DFT results

Crystal; Space group; Case; Method; Remark; Result; experimental value
Au3Ag12Cu; P4/mmm, tetragonal; -; HSE06; doubtful; density of states within about 0.4 eV of the Fermi energy 0.249 states/eV per atom; -
lead dioxide (PbO2); Pnma, orthorhombic; (001)-oriented surface, t_film = 14.1 Å; BEEF-vdW; doubtful: the cells may differ in a second way, such as a distortion that only some of them made, so their differences needn't come from the stated change; CBM depth below vacuum 8.0 eV; -
A15 niobium-germanium; Pm-3n, cubic; substitutional Sn impurity at the Nb site, 1 of 24 replaced; r2SCAN; -; density of states within about 0.4 eV of the Fermi energy 0.798 states/eV per atom; -
V3SiC; Cmcm, orthorhombic; (110)-oriented surface, t_film = 11.5 Å; vdW-DF2; -; vacuum work function 4.2 eV; -
paratellurite (tellurium dioxide); -; (100)-oriented surface, t_film = 7.3 Å; mBEEF; -; VBM depth below vacuum 6.3 eV; -
Ca5Ag2Al; Fmmm, orthorhombic; substitutional Ge impurity at the Al site, 1 of 4 replaced; r2SCAN; -; energy of substitution -1.0 eV; -
Nb4O5; P42/nmc, tetragonal; substitutional vanadium impurity at the Nb site, 1 of 16 replaced; r2SCAN; -; "lattice constant a 6.631 Å; lattice constant c 4.799 Å; average distance from the impurity site to the 5 nearest atoms 2.096 Å; relative change in volume per atom -1.156 %"; -
Cr3Pd2; I4/mmm, tetragonal; (110)-oriented surface, t_film = 5.9 Å; LDA; doubtful: it includes the strain energy of another functional's geometry; surface energy γ 3.3 J m-2; -
ordered Ca3Sn0.5Si0.5O; P4/mmm, tetragonal; -; SCAN; doubtful: it includes the strain energy of another functional's geometry; energy relative to the composition-weighted average of Ca3SnO and Ca3SiO in their Pm-3m forms 3.197 meV/atom; -
MgLaIrGe2; -; (100) film, about 12 Å thick, with Sc for the outermost La; HISS; -; calculated band gap E_g 0.0 eV; -
Ti2Co3NiSi3Ge; P1, triclinic; -; PBEsol; -; ΔE_f -0.6 eV/atom; -
VSn2TaTe5Se3; Pm, monoclinic; -; r2SCAN; doubtful: it includes the strain energy of another functional's geometry; ΔE_f -0.4 eV/atom; -
PdIn; C2/m; -; HISS; -; calculated band gap E_g 0.0 eV; PdIn (B2, Pm-3m): band gap = 0 eV (a metal, no gap)
BaSi2; P4332; (001) surface, 11.7 Å film; HSE06; doubtful: the gap is so narrow that the bands may be crossed or inverted; calculated E_g (direct) 0.431 eV; BaSi2 (Pnma): smallest direct gap = 1.39 eV (film, 500 nm, 295 K, direct absorption edge from photocurrent spectrum)
Ba2SrIn2As4; P-1, triclinic; substitutional Ge impurity at the As site (3-fold site), 1 of 16 replaced; r2SCAN; -; "lattice constant a 4.396 Å; unit-cell parameter b 7.861 Å; lattice constant c 8.654 Å; average distance from the impurity site to the 3 nearest atoms 2.723 Å; relative change in volume per atom -0.412 %"; -
La10N2O4Se7S; Cm, monoclinic; -; r2SCAN; -; volume per atom 24 Å^3/atom; -
V2Ru; I4/mmm, tetragonal; neutral B interstitial defect, 27-atom supercell; HSE06; -; density of states within about 0.4 eV of the Fermi energy 0.594 states/eV per atom; -
orthorhombic CuGeO3; Pmma; sheet, 1 layer; HSE12; not the ground state; calculated band gap E_g 4.3 eV; bulk CuGeO3 (orthorhombic chain germanate, Pmma): band gap = 3.5 eV (optical absorption)
Ga7N2P3As2; P1, triclinic; neutral vacancy on the Ga sublattice (site 6 of 7), relative to the pure elements, supercell of 28 atoms; HSE06; doubtful: it includes the strain energy of another functional's geometry; formation energy E_f 4.8 eV; -
TiAu2Ga; P4/mmm, tetragonal; -; TM; -; calculated band gap E_g 0.0 eV; -
CsClF2; R-3m, rhombohedral; substitutional S impurity at the Cl site, 1 of 8 replaced; r2SCAN; -; "total spin magnetic moment of the cell 1 μ_B; maximum local spin moment 0.380 μ_B"; -
K2TiBr4I2; C2/m, monoclinic; (001)-oriented surface, t_film = 18.7 Å; TPSS; -; CBM depth below vacuum 4.6 eV; -
ordered MoAs0.5P0.5; P-6m2, hexagonal; neutral Mo-on-As antisite defect, 36-atom supercell; LDA; -; density of states within about 0.4 eV of the Fermi energy 0.480 states/eV per atom; -
Cs2AgF4; I4/mmm, tetragonal; (100)-oriented surface, t_film = 11.1 Å; r²SCAN+SOC; -; density of states within about 0.2 eV of the Fermi energy 0.398 states/eV per atom; -
Hf2TaSe6; R-3, rhombohedral; free-standing 2D crystal, 4-layer-thick film; rVV10; -; calculated band gap E_g 0.0 eV; -
WMo3Se2Te6; Cm; neutral W-on-Mo antisite (site 2 of 3), 24-atom cell, from the pure elements; LAK; doubtful: it includes the strain energy of another functional's geometry; formation energy E_f 0.6 eV; -
BaNbAs; P4/nmm, tetragonal; -; r2SCAN; -; density of states within about 0.4 eV of the Fermi energy 0.413 states/eV per atom; -
TiSnSe4; P-1, triclinic; substitutional In impurity at the Sn site, 1 of 4 replaced; r²SCAN+D3(BJ)-ATM; doubtful: it includes the strain energy of another functional's geometry; energy of substitution 0.1 eV; -
VFeSb; P63/mmc; (11-20) surface, 4.3 Å film; PBEsol; doubtful; magnetization M 0.4 μ_B/atom; -
GeSeTe; C2/m; sheet, 1 layer; vdW-DF3-opt2; doubtful: it includes the strain energy of another functional's geometry; ΔE_f 0.0 eV/atom; -
monoclinic hafnium molybdate; C2/c, monoclinic; substitutional W impurity at the Mo site, 1 of 8 replaced; LDA; doubtful: it includes the strain energy of another functional's geometry; energy of substitution -0.3 eV; -
ordered ZrSb0.5As0.25P0.25; P-3m1, trigonal; neutral vacancy on the Sb sublattice, relative to the pure elements, supercell of 32 atoms; MACE-MPA-0 (machine-learned potential); -; formation energy E_f 3.1 eV; -